Computed values

r²SCAN run on Sr2CuGa (Amm2, No. 38) finished: majority-minus-minority spin polarisation of the current = 0.00 %, lowest intraband plasma frequency over all polarization directions = 1.74 eV, largest principal value of the plasma frequency tensor = 5.20 eV, resistivity × mean free path (ρλ) = 20.4 10⁻¹⁶ Ω m², ρ_0λ along the optimal transport axis = 10.2 10⁻¹⁶ Ω m², resistivity–mean free path product along the least favorable axis = 63.4 10⁻¹⁶ Ω m²
r²SCAN run on Ta3B4 (Immm, No. 71) finished: majority-minus-minority spin polarisation of the current = 0.00 %, lowest intraband plasma frequency over all polarization directions = 5.51 eV, largest principal value of the plasma frequency tensor = 6.59 eV, resistivity × mean free path (ρλ) = 11.0 10⁻¹⁶ Ω m², ρ_0λ along the optimal transport axis = 9.0 10⁻¹⁶ Ω m², resistivity–mean free path product along the least favorable axis = 13.2 10⁻¹⁶ Ω m²
r²SCAN+rVV10 run on hexagonal barium zirconium selenide (P63/mmc, No. 194) finished: majority-minus-minority spin polarisation of the current = 0.00 %, rms Fermi velocity = 2.16 10⁵ m/s, lowest intraband plasma frequency over all polarization directions = 0.35 eV, resistivity × mean free path (ρλ) = 748.3 10⁻¹⁶ Ω m², ρ_0λ along the optimal transport axis = 647.9 10⁻¹⁶ Ω m², plasma energy along the a direction = 0.42 eV
r²SCAN run on YZr3N4 (Pm-3m, No. 221) finished: majority-minus-minority spin polarisation of the current = 0.00 %, lowest intraband plasma frequency over all polarization directions = 7.27 eV, largest principal value of the plasma frequency tensor = 7.27 eV, resistivity × mean free path (ρλ) = 9.0 10⁻¹⁶ Ω m², ρ_0λ along the optimal transport axis = 9.0 10⁻¹⁶ Ω m², resistivity–mean free path product along the least favorable axis = 9.0 10⁻¹⁶ Ω m²
r²SCAN run on Pd5Se4 (P21/c, No. 14) finished: majority-minus-minority spin polarisation of the current = 0.00 %, lowest intraband plasma frequency over all polarization directions = 2.49 eV, largest principal value of the plasma frequency tensor = 2.91 eV, resistivity × mean free path (ρλ) = 25.9 10⁻¹⁶ Ω m², ρ_0λ along the optimal transport axis = 23.1 10⁻¹⁶ Ω m², resistivity–mean free path product along the least favorable axis = 30.2 10⁻¹⁶ Ω m²
r²SCAN run on Ti2TaSb2 (P4/mbm, No. 127) finished: majority-minus-minority spin polarisation of the current = 0.00 %, lowest intraband plasma frequency over all polarization directions = 2.39 eV, largest principal value of the plasma frequency tensor = 3.50 eV, resistivity × mean free path (ρλ) = 18.1 10⁻¹⁶ Ω m², ρ_0λ along the optimal transport axis = 15.8 10⁻¹⁶ Ω m², resistivity–mean free path product along the least favorable axis = 25.3 10⁻¹⁶ Ω m²
r²SCAN run on Na3Ba2Si2 (C2/m, No. 12) finished: majority-minus-minority spin polarisation of the current = -4 %, lowest intraband plasma frequency over all polarization directions = 1.51 eV, largest principal value of the plasma frequency tensor = 2.61 eV, resistivity × mean free path (ρλ) = 42.1 10⁻¹⁶ Ω m², ρ_0λ along the optimal transport axis = 27.3 10⁻¹⁶ Ω m², resistivity–mean free path product along the least favorable axis = 74.7 10⁻¹⁶ Ω m²
r²SCAN run on Th5SiS4 (Immm, No. 71) finished: majority-minus-minority spin polarisation of the current = 0.00 %, lowest intraband plasma frequency over all polarization directions = 4.18 eV, largest principal value of the plasma frequency tensor = 4.62 eV, resistivity × mean free path (ρλ) = 15.0 10⁻¹⁶ Ω m², ρ_0λ along the optimal transport axis = 13.5 10⁻¹⁶ Ω m², resistivity–mean free path product along the least favorable axis = 17.2 10⁻¹⁶ Ω m²
r²SCAN run on Rh2TiSn (I4/mmm, No. 139) finished: majority-minus-minority spin polarisation of the current = 0.00 %, lowest intraband plasma frequency over all polarization directions = 1.80 eV, largest principal value of the plasma frequency tensor = 3.82 eV, resistivity × mean free path (ρλ) = 29.0 10⁻¹⁶ Ω m², ρ_0λ along the optimal transport axis = 16.9 10⁻¹⁶ Ω m², resistivity–mean free path product along the least favorable axis = 45.5 10⁻¹⁶ Ω m²
r²SCAN run on Ni2Se (P4/nmm, No. 129) finished: majority-minus-minority spin polarisation of the current = 0.00 %, lowest intraband plasma frequency over all polarization directions = 3.64 eV, largest principal value of the plasma frequency tensor = 4.88 eV, resistivity × mean free path (ρλ) = 8.7 10⁻¹⁶ Ω m², ρ_0λ along the optimal transport axis = 7.5 10⁻¹⁶ Ω m², resistivity–mean free path product along the least favorable axis = 12.9 10⁻¹⁶ Ω m²
r²SCAN run on Ba3ReN4 (Pmn21, No. 31) finished: majority-minus-minority spin polarisation of the current = 100 %, lowest intraband plasma frequency over all polarization directions = 0.39 eV, largest principal value of the plasma frequency tensor = 0.51 eV, resistivity × mean free path (ρλ) = 372.0 10⁻¹⁶ Ω m², ρ_0λ along the optimal transport axis = 301.0 10⁻¹⁶ Ω m², resistivity–mean free path product along the least favorable axis = 461.2 10⁻¹⁶ Ω m²
r²SCAN run on ScZr4N4 (I4/m) finished: majority-minus-minority spin polarisation of the current = 0.00 %, lowest intraband plasma frequency over all polarization directions = 3.53 eV, largest principal value of the plasma frequency tensor = 4.77 eV, resistivity × mean free path (ρλ) = 15.8 10⁻¹⁶ Ω m², ρ_0λ along the optimal transport axis = 12.7 10⁻¹⁶ Ω m², resistivity–mean free path product along the least favorable axis = 18.1 10⁻¹⁶ Ω m²
r²SCAN run on HfTiN2 (R-3m, No. 166) finished: majority-minus-minority spin polarisation of the current = 0.00 %, lowest intraband plasma frequency over all polarization directions = 6.27 eV, largest principal value of the plasma frequency tensor = 7.31 eV, resistivity × mean free path (ρλ) = 7.5 10⁻¹⁶ Ω m², ρ_0λ along the optimal transport axis = 7.0 10⁻¹⁶ Ω m², resistivity–mean free path product along the least favorable axis = 8.7 10⁻¹⁶ Ω m²
r²SCAN run on Au2Cd3 (P-3m1, No. 164) finished: majority-minus-minority spin polarisation of the current = 0.00 %, lowest intraband plasma frequency over all polarization directions = 7.17 eV, largest principal value of the plasma frequency tensor = 7.47 eV, resistivity × mean free path (ρλ) = 11.0 10⁻¹⁶ Ω m², ρ_0λ along the optimal transport axis = 10.9 10⁻¹⁶ Ω m², resistivity–mean free path product along the least favorable axis = 11.3 10⁻¹⁶ Ω m²
r²SCAN+rVV10 run on Rb2HgAsI6 (Fm-3m) finished: majority-minus-minority spin polarisation of the current = 0.00 %, rms Fermi velocity = 7.60 10⁵ m/s, lowest intraband plasma frequency over all polarization directions = 2.79 eV, resistivity × mean free path (ρλ) = 50.8 10⁻¹⁶ Ω m², ρ_0λ along the optimal transport axis = 50.8 10⁻¹⁶ Ω m², resistivity–mean free path product along the least favorable axis = 50.8 10⁻¹⁶ Ω m²
r²SCAN+rVV10 run on LiZr2S4 (Fd-3m, No. 227) finished: majority-minus-minority spin polarisation of the current = 0.00 %, rms Fermi velocity = 3.14 10⁵ m/s, lowest intraband plasma frequency over all polarization directions = 2.61 eV, resistivity × mean free path (ρλ) = 24.3 10⁻¹⁶ Ω m², ρ_0λ along the optimal transport axis = 24.3 10⁻¹⁶ Ω m², resistivity–mean free path product along the least favorable axis = 24.3 10⁻¹⁶ Ω m²
r²SCAN+rVV10 run on lautite (CuAsS) (Pnma, No. 62) finished: majority-minus-minority spin polarisation of the current = 0.00 %, rms Fermi velocity = 2.24 10⁵ m/s, lowest intraband plasma frequency over all polarization directions = 0.20 eV, ρ_0λ along the optimal transport axis = 595.2 10⁻¹⁶ Ω m², plasma energy along the a direction = 0.20 eV, ħω_p,b = 0.47 eV
r²SCAN run on HfNiAg (I4mm, No. 107) finished: majority-minus-minority spin polarisation of the current = 0.00 %, lowest intraband plasma frequency over all polarization directions = 3.31 eV, largest principal value of the plasma frequency tensor = 4.58 eV, resistivity × mean free path (ρλ) = 16.0 10⁻¹⁶ Ω m², ρ_0λ along the optimal transport axis = 14.2 10⁻¹⁶ Ω m², resistivity–mean free path product along the least favorable axis = 21.3 10⁻¹⁶ Ω m²
r²SCAN+rVV10 run on KSn4S8 (C2/m, No. 12) finished: majority-minus-minority spin polarisation of the current = 0.00 %, rms Fermi velocity = 4.94 10⁵ m/s, lowest intraband plasma frequency over all polarization directions = 0.06 eV, resistivity × mean free path (ρλ) = 46.6 10⁻¹⁶ Ω m², ρ_0λ along the optimal transport axis = 31.0 10⁻¹⁶ Ω m², plasma energy along the a direction = 2.80 eV
r²SCAN run on NaTa2Se4 (Imm2, No. 44) finished: majority-minus-minority spin polarisation of the current = 0.00 %, lowest intraband plasma frequency over all polarization directions = 1.09 eV, largest principal value of the plasma frequency tensor = 2.76 eV, resistivity × mean free path (ρλ) = 31.1 10⁻¹⁶ Ω m², ρ_0λ along the optimal transport axis = 21.7 10⁻¹⁶ Ω m², resistivity–mean free path product along the least favorable axis = 98.4 10⁻¹⁶ Ω m²
r²SCAN run on TaMoN (P4/nmm) finished: majority-minus-minority spin polarisation of the current = 0.00 %, lowest intraband plasma frequency over all polarization directions = 2.05 eV, largest principal value of the plasma frequency tensor = 6.62 eV, resistivity × mean free path (ρλ) = 13.2 10⁻¹⁶ Ω m², ρ_0λ along the optimal transport axis = 9.3 10⁻¹⁶ Ω m², resistivity–mean free path product along the least favorable axis = 80.8 10⁻¹⁶ Ω m²
r²SCAN run on hcp Ru (P63/mmc) finished: majority-minus-minority spin polarisation of the current = 0.00 %, lowest intraband plasma frequency over all polarization directions = 8.60 eV, largest principal value of the plasma frequency tensor = 9.72 eV, resistivity × mean free path (ρλ) = 4.6 10⁻¹⁶ Ω m², ρ_0λ along the optimal transport axis = 3.8 10⁻¹⁶ Ω m², resistivity–mean free path product along the least favorable axis = 5.1 10⁻¹⁶ Ω m² [observed: Ru (P63/mmc): product of resistivity and mean free path 5.06 10⁻¹⁶ Ω m² (film, by Fuchs' model, Fuchs-Sondheimer fit of resistivity against thickness)]
r²SCAN run on LiSrCu (Pnma) finished: majority-minus-minority spin polarisation of the current = 0.00 %, lowest intraband plasma frequency over all polarization directions = 3.33 eV, largest principal value of the plasma frequency tensor = 3.83 eV, resistivity × mean free path (ρλ) = 22.2 10⁻¹⁶ Ω m², ρ_0λ along the optimal transport axis = 19.1 10⁻¹⁶ Ω m², resistivity–mean free path product along the least favorable axis = 24.9 10⁻¹⁶ Ω m²
r²SCAN run on Sc2OsAu (Fm-3m, No. 225) finished: majority-minus-minority spin polarisation of the current = 0.00 %, lowest intraband plasma frequency over all polarization directions = 5.90 eV, largest principal value of the plasma frequency tensor = 5.90 eV, resistivity × mean free path (ρλ) = 9.7 10⁻¹⁶ Ω m², ρ_0λ along the optimal transport axis = 9.7 10⁻¹⁶ Ω m², resistivity–mean free path product along the least favorable axis = 9.7 10⁻¹⁶ Ω m²